{"compound": "AlB2-type LuB2", "space_group": "P6/mmm, hexagonal", "system": "(0001)-plane biaxial strain: -1.5%", "experiment": "unstrained LuB2 (P6/mmm): volume 11.26 Å³/atom (diffraction)", "method": "DFT-PBEsol", "volume [Å³/atom]": 11}
{"compound": "tetragonal Sr2Mn6As5", "space_group": "I4/mmm, tetragonal", "method": "DFT-PBE", "magnetic moment per atom [μ_B/atom]": 0.0}
{"compound": "monoclinic ScGa2AlO6", "space_group": "Cm, monoclinic", "system": "(100)-plane biaxial strain: +1.5%", "method": "DFT-HSE06", "calculated smallest direct gap [eV]": 4.349}
{"compound": "SnTiO3", "space_group": "Amm2", "system": "at 5 GPa", "method": "DFT-r2SCAN", "harmonic mean of the directional hole effective masses [m_0]": 0.448}
{"compound": "trigonal ordered GaSe0.75S0.25", "space_group": "P3m1, trigonal", "system": "+2% [1-100] uniaxial strain", "method": "PBE+D3(BJ)", "volume [Å³/atom]": 24}
{"compound": "rhombohedral In6GaSb7", "space_group": "R3m, rhombohedral", "system": "(0001)-plane biaxial strain: +1.6%", "method": "DFT-PBE", "volume [Å³/atom]": 36}
{"compound": "trigonal CdSiCO", "space_group": "P3m1, trigonal", "method": "DFT (LDA)", "electronic density of states near the Fermi level (within about 0.2 eV) [states/eV per atom]": 0.634, "⟨vF⟩ [10⁵ m/s]": 3.041}
{"compound": "monoclinic Ga2Al2SiO8", "space_group": "Cm, monoclinic", "system": "(001)-plane biaxial strain: -0.75%", "method": "MACE-MPA-0+D3(BJ) (machine-learned potential)", "volume [Å³/atom]": 10}
{"compound": "MgCdZn4O6", "space_group": "P3m1", "system": "+1.5% uniaxial strain along [1-100], other dimensions held", "method": "HSE06@PBE", "calculated bandgap energy [eV]": 1.8}
{"compound": "ZrTiSn2S8", "system": "isolated sheet, biaxially strained in plane by +2%", "method": "DFT-PBE", "electron affinity χ [eV]": 6.3}
{"compound": "orthorhombic Ba2Si3", "space_group": "Imm2, orthorhombic", "system": "using the Ba2Ge3 cell parameters", "method": "DFT-PBE", "electronic density of states near the Fermi level (within about 0.2 eV) [states/eV per atom]": 0.673}
{"compound": "trigonal MoSnS3Se", "space_group": "P3m1, trigonal", "method": "DFT-PBE", "calculated bandgap energy [eV]": 0.0}
{"compound": "tetragonal Ba2PbSnO6", "space_group": "P4/mmm, tetragonal", "system": "(001)-plane biaxial strain: +1%", "method": "DFT-r2SCAN", "remark": "doubtful", "electronic density of states near the Fermi level (within about 0.2 eV) [states/eV per atom]": 0.031}
{"compound": "orthorhombic W2VSi6", "space_group": "Fmmm, orthorhombic", "method": "DFT-PBE", "volume [Å³/atom]": 13}
{"compound": "rhombohedral B13C2", "system": "(10-10)-plane biaxial strain: -1.5%", "method": "MACE-MPA-0 (machine-learned potential)", "strain energy Es [meV/atom]": 3.619, "mean biaxial stress (tension positive) [GPa]": -5.171}
{"compound": "trigonal TiTaNbC3", "space_group": "P-3m1, trigonal", "system": "P-3m1 site ordering, fraction of unlike pairs = 0%", "method": "SevenNet-l3i5 (machine-learned potential)", "ΔHf [eV/atom]": -0.7}
{"compound": "monoclinic ordered Sn0.5Si0.5O2", "space_group": "P21/c, monoclinic", "system": "+2.4% biaxial strain in (001), no Poisson relaxation", "method": "GLLB-SC", "electron effective mass [m_0]": 0.33}
{"compound": "orthorhombic ordered Na0.5Li0.5C", "space_group": "Imm2, orthorhombic", "system": "(010)-plane biaxial strain: +1%", "method": "DFT-PBE", "lowest optical phonon frequency at Γ (imaginary shown as negative) [cm⁻¹]": 172.3}
{"compound": "monoclinic BaAl2ZrO6", "space_group": "P21/m, monoclinic", "method": "MACE-MPA-0 (machine-learned potential)", "remark": "without LO-TO splitting", "highest Γ-point phonon frequency [cm⁻¹]": 843}
{"compound": "Fe3Co2Ni7", "space_group": "P-4m2", "method": "PW91", "electronic density of states near the Fermi level (within about 0.4 eV) [states/eV per atom]": 0.736, "spin polarisation of the electronic states near the Fermi level [%]": -53.96, "maximum spin magnetic moment on a single atom [μ_B]": 2.859}
{"compound": "Bi2Te3", "system": "isolated sheet, biaxially strained in plane by +2.25%", "method": "PET-OMAD-S (machine-learned potential)", "remark": "without LO-TO splitting", "highest Γ-point phonon frequency [cm⁻¹]": 143}
{"compound": "monoclinic In3Ga3As5Sb", "space_group": "Cm, monoclinic", "method": "DFT-PBE", "minimum distance from Sb to its nearest neighbors [Å]": 2.669, "d_max from Sb to its first coordination shell [Å]": 2.809}
{"compound": "HfTi3O8", "space_group": "Cmmm", "system": "+0.5% biaxial strain in the (001) plane", "method": "DFT-PBEsol", "remark": "without LO-TO splitting", "highest Γ-point phonon frequency [cm⁻¹]": 789}
{"compound": "cubic CuAlCr4S8", "space_group": "F-43m, cubic", "system": "-1% [111] uniaxial strain", "method": "SevenNet-0 (machine-learned potential)", "strain energy Es [meV/atom]": 0.529, "axial stress under uniaxial loading (tensile positive) [GPa]": -0.953}